DFT results

With hybrid DFT (HSE06), we obtain for La2ReO5 (I4/m) a computed direct band gap of 2.072 eV. Calculations on In3AlSb4 (P3m1) with MS-B86bl (remark: doubtful: the gap is so narrow that the bands may be crossed or inverted) yield a computed direct band gap of 0.138 eV. With DFT (r2SCAN), we obtain for the (001) surface of Ba2In2O5 (C2/m) (17.8 Å film) a computed direct band gap of 1.578 eV. As measured, Ba2In2O5 (Ima2) has an optical gap of 2.94 eV (at an unstated temperature, by diffuse reflectance spectroscopy, on a polycrystal). With HSEsol, we obtain for an atomically thin sheet of Sn2HfSiO6 (R3) (2-layer stack) a computed direct band gap of 4.153 eV. With HISS, we obtain for a sheet of YPSe4 (P-1) (1 layer) a computed direct band gap of 2.862 eV and a hole effective mass (harmonic mean over directions) of 1.194 m_0. With hybrid DFT (HSE06), we obtain for the (001) surface of Lu2Te3 (Fddd) (12.6 Å film) a computed direct band gap of 1.852 eV. With DFT (LDA), we obtain for a (010)-oriented surface of Cu2GeS2Se (Imm2) (thickness t = 5.6 Å) a computed direct band gap of 0.366 eV. With hybrid DFT (HSE06), we obtain for InB2P2As (P3m1) (remark: doubtful) a computed direct band gap of 0.784 eV. With hybrid DFT (HSE06), we obtain for TlInF3 (C2/m) a computed direct band gap of 3.679 eV. Calculations on a sheet of GeP (R3m) (3 layers) with HSE06+D3(BJ) yield a computed direct band gap of 2.231 eV. When bulk GeP (C2/m) is measured, the band gap is 0.9 eV. With hybrid DFT (HSE06), we obtain for the (110) surface of CsTiSeS2 (P-1) (13.7 Å film) a computed direct band gap of 1.156 eV. Calculations on the (11-20) surface of Al2AsSb (P3m1) (6.3 Å film) with hybrid DFT (HSE06) yield a computed direct band gap of 1.307 eV. With hybrid DFT (HSE06), we obtain for a (11-20)-oriented surface of InGa2AlP4 (P3m1) (thickness t = 9.8 Å) a computed direct band gap of 2.428 eV. Calculations on an atomically thin sheet of InSnTe (R-3m) (layer number N = 1) with HSEsol yield a computed direct band gap of 0.784 eV. With hybrid DFT (HSE06), we obtain for the (100) surface of MgSeO3 (Pnma) (5.9 Å film) a computed direct band gap of 4.957 eV. With HSE12, we obtain for a (100)-oriented surface of CuIn2PSe2 (I-4m2) (thickness t = 10.3 Å) a computed direct band gap of 0.792 eV. Calculations on a sheet of InGa3Se4 (Cm) (1 layer) with r²SCAN+D4 yield a computed direct band gap of 2.305 eV. With hybrid DFT (HSE06), we obtain for a (010)-oriented surface of InGa3AlP5 (Cm) (thickness t = 5.9 Å) a computed direct band gap of 1.411 eV. Calculations on tungsten dinitride (WN2) (P6422) with HISS+SOC yield a computed direct band gap of 2.150 eV. With DFT (PBEsol), we obtain for a (100)-oriented surface of Ca4PbTe5 (I4/mmm) (thickness t = 9.0 Å) a computed direct band gap of 1.271 eV. Calculations on ScBiSe3 (P21/m) with BEEF-vdW yield a computed direct band gap of 1.177 eV. With TPSS, we obtain for Sr2Ag2ZrS5 (C2/m) a computed direct band gap of 0.717 eV. With DFT (r2SCAN), we obtain for the (100) surface of BeCd3S4 (I-42m) (8.4 Å film) a computed direct band gap of 1.028 eV. With r²SCAN+D3(BJ), we obtain for a sheet of Hf2ZrS4Se2 (C2) (2 layers) a computed direct band gap of 1.730 eV.